DFT results

B11 TiAu [P4/nmm] by r2SCAN meta-GGA => cell parameter a 3.325 Å, length of lattice vector c 6.089 Å [observed: a = 3.335, c = 6.028 Å]
orthorhombic Si2CGe [Pmc21] by r2SCAN meta-GGA => cell parameter a 3.454 Å, lattice parameter b 6.091 Å, length of lattice vector c 11.43 Å